First-principles data

the melilite-type Ba2CuGe2O7 (100) surface (4.2 Å film) was studied in HSE06, where its CBM depth below vacuum equals 2.58 eV.

The (001) surface of TiTaO4 (P2/c) (5.0 Å film) was studied in HSE06, where its CBM depth below vacuum equals 3.69 eV.

The (010) surface plane of calcium lanthanum zirconium oxide CaLa2ZrO6 (P2_1/c) (6.0 Å film) was studied in r²SCAN, where its CBM depth below vacuum equals 1.70 eV.

Within BLYP, Ti substituting for Cr in a sheet of CrI3 (1 in 8) is found to have a CBM depth below vacuum of 4.61 eV.

Within r²SCAN, a sheet of In2S2Se is found to have a CBM depth below vacuum of 5.82 eV.

the rutile PbO2 (100) surface (10.0 Å film) was studied in HSE06, where its CBM depth below vacuum equals 7.39 eV.

Within MS1, a nanosheet of calcium lead bromide CaPb2Br6 (C2/m) (1 layer) is found to have a CBM depth below vacuum of 3.58 eV.

Within r²SCAN, the (100) surface of Ra2ZrO4 (I4/mmm) (10.5 Å film) is found to have a CBM depth below vacuum of 0.99 eV.

The (110) surface of RaSrCdSb2 (Cmc21) (9.4 Å film) was studied in LAK, where its CBM depth below vacuum equals 2.13 eV.

Within HSE06, the (11-20) surface plane of lithium zinc nitride Li4ZnN2 (R-3m) (7.2 Å film) is found to have a CBM depth below vacuum of 2.09 eV.

Within HISS, the YHOSe (010) surface (P2_1/m) (17.8 Å film) is found to have a CBM depth below vacuum of 1.87 eV.

Within r²SCAN, the (11-20) surface plane of rubidium zinc phosphide RbZnP (P6_3/mmc) (10.1 Å film) is found to have a CBM depth below vacuum of 2.10 eV.

The (110) surface of LaCoPdP2 (P4/nmm) (4.1 Å film) was studied in HSE06 (remark: doubtful), where its CBM depth below vacuum equals 3.30 eV.

The (010) surface plane of lithium oxide Li2O (Pnma) (9.3 Å film) was studied in r2SCAN+rVV10, where its CBM depth below vacuum equals 1.09 eV.

A film with its surfaces parallel to the (001) planes of calcium magnesium fluoride CaMgF4 (about 8 Å thick (on the ordered crystal's own axes)) was studied in r²SCAN, where its CBM depth below vacuum equals 1.01 eV.

Within PBEsol, the (11-20) surface of CaHgO2 (R-3m) (3.6 Å film) is found to have a CBM depth below vacuum of 2.58 eV.

Within PBEsol+D3, a (001) film of LiCaAs (about 8 Å thick, with Cd for the outermost Ca) is found to have a CBM depth below vacuum of 3.15 eV.

A film with its surfaces parallel to the (111) planes of cesium manganese bromide Cs2MnBr6 (about 12 Å thick (on the ordered crystal's own axes), with K for the outermost Cs) was studied in r²SCAN, where its CBM depth below vacuum equals 5.77 eV.

Within PBEsol, the LuSF (11-20) surface (R-3m) (5.8 Å film) is found to have a CBM depth below vacuum of 2.85 eV.

The (001) surface of GdNbO4 (P2/c) (10.6 Å film) was studied in PBEsol, where its CBM depth below vacuum equals 4.30 eV.

The (11-20) surface of InSnI3 (R-3) (8.0 Å film) was studied in EV93, where its CBM depth below vacuum equals 2.98 eV.

The (10-11) surface of InCrO3 (R-3) (8.6 Å film) was studied in r²SCAN, where its CBM depth below vacuum equals 4.63 eV.

Within EV93, the Y2CS (11-20) surface (P6_3/mmc) (9.2 Å film) is found to have a CBM depth below vacuum of 2.62 eV.

Within HSE06, a sheet of Hf2Zr3S7Se3 is found to have a CBM depth below vacuum of 4.96 eV.

Within HSE06, the (11-20) surface plane of nickel silver fluoride NiAgF2 (R-3m) (5.8 Å film) (remark: doubtful) is found to have a CBM depth below vacuum of 3.46 eV.

Within rVV10, a nanosheet of silver sulfide AgS2 (Fmmm) (1 layer) is found to have a CBM depth below vacuum of 5.21 eV.

The (11-20) surface plane of cadmium sulfide CdS (R3m) (6.2 Å film) was studied in HSEsol, where its CBM depth below vacuum equals 3.80 eV. In experiments on CdS (P63mc), the electron affinity is 4.8 eV (single crystal, photoemission).

A nanosheet of ordered PtS0.5Te1.5 (C2/m) (1 layer) was studied in HSE06+D3(BJ), where its CBM depth below vacuum equals 4.18 eV.

the Cs2SeCl6 (110) surface (Fm-3m) (7.3 Å film) was studied in HSE12s, where its CBM depth below vacuum equals 3.48 eV.

Within PBEsol, the (101) surface of Cu2ZrF8 (I422) (14.1 Å film) is found to have a CBM depth below vacuum of 7.48 eV.

the CsI2Br (001) surface (Pnma) (9.7 Å film) was studied in PBEsol, where its CBM depth below vacuum equals 3.97 eV.

The (001) surface of CsAlSe2 (C2/c) (11.1 Å film) was studied in PBEsol+D3, where its CBM depth below vacuum equals 2.29 eV.